At the PBEsol level, ordered Cd0.2Zn0.8Se in R3m ((0001)-plane biaxial strain: -0.5%) shows a conduction-band effective mass of 0.08 m_e.
According to LDA, VTi3Si4 in Pm has a mean density of states in a window of roughly ±0.2 eV centred on EF of 0.550 states/eV per atom.
At the PW91 level, Sc2Zn2CP2 in P-6m2 (-2.4% biaxial strain in the (0001) plane) shows a DOS at EF of 0.186 states/eV per atom.
At the PBE level, CuSrOSe in Cmcm shows a mean density of states in a window of roughly ±0.2 eV centred on EF of 0.253 states/eV per atom.
At the EAM (force field) level, Mo2W in P-3m1 (biaxially strained by +3.6% in the (0001) plane, cell otherwise fixed) shows a lowest Γ-point phonon frequency excluding acoustic modes (imaginary reported as negative) of 144.4 cm⁻¹.
At the WC level, NiPtZr2 in P4/mmm shows a mean density of states in a window of roughly ±0.2 eV centred on EF of 1.117 states/eV per atom and an average Fermi velocity of 3.957 10⁵ m/s.
According to PET-MAD-S 1.6+D3(BJ) (machine-learned potential), tetragonal AgI has a structural energy difference relative to the P63mc form of -2.40 meV per atom.
According to BLYP, Pd2RhFe in Fm-3m has a mean density of states in a window of roughly ±0.2 eV centred on EF of 1.572 states/eV per atom, an average Fermi velocity of 2.260 10⁵ m/s, a spin polarisation near the Fermi level of -19.61 % and a highest spin magnetic moment among all atomic sites of 3.215 μB.
At the mBJ level, ordered Sc0.75In0.25N in Pm-3m (biaxially strained by -2.4% in the (001) plane, cell otherwise fixed) shows a hole effective mass mh* harmonically averaged over directions of 0.577 m_e.
At the PET-OMAD-S+D3(BJ) (machine-learned potential) level, Al3In5N4P4 in P3m1 ((0001)-plane biaxial strain: +1%) shows a mean atomic volume of 18.0 Å^3/atom.
According to PBE, Sr2TiNbO6 in P4/mmm (+3% biaxial strain in the (001) plane, other dimensions held) has a mean density of states in a window of roughly ±0.2 eV centred on EF of 0.232 states/eV per atom, a strain energy of 26.75 meV per atom and a mean in-plane stress σ∥ (positive = tensile) of 10.54 GPa.
At the PBE level, BaHfSiCl in R3m shows a mean atomic volume of 26.9 Å^3/atom.
According to r²SCAN+SOC, Zr2CSi in Pmmn (remark: doubtful: it includes the strain energy of another functional's geometry) has a formation energy of -0.76 eV atom⁻¹.
According to PBEsol, wurtzite AlN in P63mc has a bulk modulus B0 of 202 GPa. Experiment gives it a bulk modulus of 209.5 GPa (wurtzite, derived from measured elastic constants).
According to SevenNet-l3i5 (machine-learned potential), Hf2GeSiO8 in Imm2 has a lowest Γ-point phonon frequency excluding acoustic modes (imaginary reported as negative) of -151.5 cm⁻¹.
According to PBE, HfTiO4 in P-4m2 (remark: doubtful: it includes the strain energy of another functional's geometry) has a formation energy of -3.19 eV atom⁻¹. Measurements on HfTiO4 (orthorhombic alpha-PbO2 type, disordered, Pbcn) find a formation enthalpy of -2034 kJ/mol (powder, 298 K, oxide-melt solution calorimetry with tabulated oxide enthalpies).
According to HSE06@PBE, LiMgF3 in Cmcm has a calculated minimum direct energy gap of 9.278 eV.
According to AM05, Ga2AsBi in P-4m2 ((110)-plane biaxial strain: -1.5%) has a mean atomic volume of 27.3 Å^3/atom.
According to HSEsol, TaAlCa2O6 in P4/mmm has a calculated band gap of 2.96 eV.
At the PBE level, ordered HgS0.2Se0.8 in R3m shows a mean atomic volume of 30.3 Å^3/atom.
According to SevenNet-0 (machine-learned potential), Ga2O3 in R3m has a mean atomic volume of 10.6 Å^3/atom. In the lab, Ga2O3 (C2/m) shows a volume of 10.44 Å³/atom (273 K, diffraction).
At the PBEsol level, Zn2CdSnO4 in Pm shows a formation energy of -1.27 eV atom⁻¹.
According to PBE, Cu2BaO2 in I41/amd ((100)-plane biaxial strain: -3%) has a conduction-band effective mass of 0.34 m_e.
According to MACE-MPA-0 (machine-learned potential), NaYZr2O6 in Fm-3m (remark: without LO-TO splitting) has a highest phonon wavenumber at q = 0 (without LO–TO splitting) of 871 cm⁻¹.
At the PBE level, Al4CuPt in P4/mmm (pressurized to 2 GPa) shows a relative volume change of -1.839 %.
At the HSE06@PBE level, AlGaIn2S6 in P-6m2 shows a calculated band gap of 1.28 eV.
At the PET-OMAD-S (machine-learned potential) level, AlAgCaLi in F-43m (pressurized to 5 GPa) (remark: without LO-TO splitting) shows a highest phonon wavenumber at q = 0 (without LO–TO splitting) of 344 cm⁻¹.
At the r2SCAN level, defect chalcopyrite Ga2ZnS4 in I-4 ((001)-plane biaxial strain: -1%) shows a conduction-band effective mass of 0.25 m_e.
At the PBEsol level, WS2 in P63/mmc shows a calculated minimum direct energy gap of 1.818 eV. Experiment gives it a smallest direct gap of 1.97 eV (spectroscopic ellipsometry).
According to r²SCAN+D3(BJ), H2CdO2 in P-3m1 (+1% biaxial strain in the (0001) plane) has an a-axis length of 3.547 Å, a c of 4.524 Å, a density ρ of 4.933 g/cm3, an average nearest-neighbor distance of 1.238 Å, a minimum first-shell distance around H of 0.968 Å and a longest H–X distance (X = first-shell neighbor) of 0.968 Å. Measurements on unstrained H2CdO2 (hexagonal, P-3m1) find a = 3.487, c = 4.679 Å. Measurements on unstrained H2CdO2 (trigonal, P-3m1) find a density of 4790 kg/m³ (288 K).
At the PBE level, PbSb2O6-type SrSb2O6 in P-31m (-3.6% biaxial strain in the (0001) plane) shows a strain perpendicular to the (0001) plane of 3.453 %.
At the PBEsol level, AlAuSc2Ge2 in Pmm2 shows a mean atomic volume of 17.6 Å^3/atom.